Simulation summary

* Ti2InSb3 (space group P-4m2): HSE06 hybrid DFT density of electronic states g(E) within roughly 0.2 eV on either side of the Fermi level 0.418 states/eV per atom
* TiO2 (space group I4/mmm): evGW@r2SCAN computed Eg (direct) 7.369 eV [expt.: TiO2 (anatase, I41/amd): smallest direct gap = 3.98 eV (experiment quoted from earlier work)]
* Cs3RbCu2P2 (space group Pm): HSE06 hybrid DFT lowest optical-branch frequency at the BZ center (negative for an imaginary mode) 34.59 cm-1
* RbCd5 (space group P6/mmm): r2SCAN meta-GGA cell volume per atom 27 Å3/atom
* Al2Y2Se (space group R-3m), at the lattice parameters of Y2Ga2Se: r2SCAN meta-GGA mean nearest-neighbour distance 2.721 angstrom, average distance from the Al site to its 3 nearest neighbors 2.411 angstrom
* AuCa2 (space group Cmce), uniaxial [100] strain of +1%, laterally clamped: PET-OMat-S (machine-learned potential) (remark: without LO-TO splitting) maximum zone-center phonon frequency (no LO-TO splitting) 166 cm-1
* HgIn4P4Se (space group R3m): r2SCAN meta-GGA a-axis lattice constant 4.196 angstrom, unit-cell parameter c 51.93 angstrom, mass density 5.428 g/cm^3, mean nearest-neighbour distance 2.545 angstrom
* AlB2P3 (space group P3m1), at 12 GPa: DFT-LDA (remark: without LO-TO splitting) maximum zone-center phonon frequency (no LO-TO splitting) 797 cm-1
* YCrF6 (space group Fm-3m), on the lattice of YTiF6: DFT-LDA magnetization M 0.4 μ_B/atom
* Pt4MoCr (space group P4/mmm): BLYP computed bandgap energy 0.0 eV
* CdHg4Se3Te2 (space group Imm2), +0.8% biaxial strain in the (001) plane: SOGGA elastic strain energy 0.422 meV atom⁻¹, direction-averaged in-plane stress σip (positive for tension) 0.285 GPa
* In3Pd2 (space group P-3m1), uniaxially strained by -2% along [11-20]: HSE06 hybrid DFT (remark: doubtful) elastic strain energy 2.603 meV atom⁻¹